GGA-PBEsol run on MnGeN2 (space group Pna21) finished: atomic volume = 11 Å³/atom
r²SCAN+rVV10 run on orthorhombic Ba2ZnAs2 (space group Ibam) finished: atomic volume = 30 Å³/atom; vs observed: volume 30.14 Å³/atom (200 K, diffraction)
r²SCAN run on trigonal RbAg3S2 (space group P-3m1) finished: atomic volume = 29 Å³/atom; vs observed: RbAg3S2 (C2/m): volume 23.08 Å³/atom (diffraction)
r²SCAN+rVV10 run on rhombohedral AgSbTe2 (space group R-3m) finished: atomic volume = 28 Å³/atom; vs observed: AgSbTe2 (P4/mmm): volume 27.91 Å³/atom (293 K, diffraction)
r²SCAN run on tetragonal TiMnAs (space group P4/nmm) finished: atomic volume = 14 Å³/atom
r²SCAN+U run on orthorhombic Na2FeF4 (space group Pbam) finished: atomic volume = 12 Å³/atom
GGA-PBE run on tetragonal MnCo2Ge2 (space group I4/mmm) finished: atomic volume = 14 Å³/atom
r²SCAN run on orthorhombic NaBiO3 (space group Pnma) finished: atomic volume = 13 Å³/atom; vs observed: NaBiO3 (R-3): volume 14.30 Å³/atom (diffraction)
r²SCAN+rVV10 run on monoclinic CaPbFe2O6 (space group C2/m) finished: atomic volume = 14 Å³/atom
r²SCAN run on triclinic NaAgAs2S4 (space group P1) finished: atomic volume = 22 Å³/atom
r²SCAN run on tetragonal BaPrNiO4 (space group P4/nmm) finished: atomic volume = 14 Å³/atom
r²SCAN run on orthorhombic HgUO4 (space group Cmmm) finished: atomic volume = 16 Å³/atom
r²SCAN+rVV10 run on InTiCl3 (space group Pnma) finished: atomic volume = 25 Å³/atom
HSE06 run on monoclinic TaNBr2 (space group P2_1/m) finished: atomic volume = 35 Å³/atom
GGA-PBE run on hexagonal CrTa3Se6 (space group P6_322) finished: atomic volume = 20 Å³/atom
HSE06 run on MgMn5Te8 (space group P-3m1) finished: atomic volume = 28 Å³/atom
r²SCAN run on tetragonal LaRuNH2 (space group P4/mmm) finished: atomic volume = 11 Å³/atom
r²SCAN run on γ-SrRh2As2 finished: atomic volume = 20 Å³/atom
r²SCAN run on monoclinic MoRuAs2 (space group P2_1/m) finished: atomic volume = 16 Å³/atom
r²SCAN run on CaZnFe4O8 (space group R3m) finished: atomic volume = 11 Å³/atom
r²SCAN run on tetragonal Mg2MnCuSi2 (space group P4/nmm) finished: atomic volume = 16 Å³/atom
GGA-PBE run on tetragonal PrRu2Ge2 (space group I4/mmm) finished: atomic volume = 19 Å³/atom
r²SCAN run on orthorhombic NaYRh4B4 (space group F222) finished: atomic volume = 14 Å³/atom
r²SCAN+U run on Sr2MoO4 (space group Immm) finished: atomic volume = 14 Å³/atom